- tetragonal PuRh2Si2 [I4/mmm], +3% biaxial strain in the (100) plane: PBEsol+SOC (remark: not the ground state) magnetization M 0.97 μB per atom
- tetragonal MnPd5P [P4/mmm]: r2SCAN theoretical electronic band gap 0.00 eV
- monoclinic HfSi4C4Sn [Cm], +1.5% biaxial strain in the (001) plane: PBEsol strain energy 4.998 meV atom⁻¹, avg. in-plane stress (+ = tension) 3.746 GPa
- trigonal NbW3Se7Te [P3m1]: r2SCAN+D3(BJ) calculated density 8.546 g/cm³, avg. NN distance r_NN 2.562 Å, lattice parameter a 3.356 Å, unit-cell parameter c 26.39 Å, ⟨d_NN⟩ (Nb site, 6-fold coordination) 2.663 Å
- tetragonal iron tetrafluoride [I-42m]: r2SCAN+rVV10 magnetization M 0.80 μB per atom
- trigonal Lu3Cu3SeS5 [P31m]: r2SCAN+D3(BJ) (remark: doubtful: it includes the strain energy of another functional's geometry) formation enthalpy -1.58 eV per atom
- orthorhombic SrCu2O3 [Cmmm], +3.6% shear strain between [001] and [010]: HSE06 theoretical electronic band gap 0.00 eV
- C4H20B4Cl2N2O6 [P-1], at 2 GPa: HSE06+D3 average volume per atom 8.4 Å3/atom
- hexagonal molybdenum digermanide [P6_222], -1.5% biaxial strain in the (0001) plane: HSE06 average volume per atom 14.5 Å3/atom; vs experiment: unstrained MoGe2 (Pnma): volume 15.65 Å³/atom (diffraction)
- Cu2ZnSnSe2Te2 [C2]: r2SCAN shortest Se–neighbor distance in the first coordination shell 2.419 Å, longest Se bond length in the first coordination shell 2.611 Å
- cubic BaSrCrSnO6 [F-43m]: r2SCAN lattice parameter a 7.983 Å, calculated density 6.419 g/cm³, avg. NN distance r_NN 2.126 Å
- rhombohedral V3Re4 [R-3]: PET-OMAD-S (machine-learned potential) formation enthalpy -0.29 eV per atom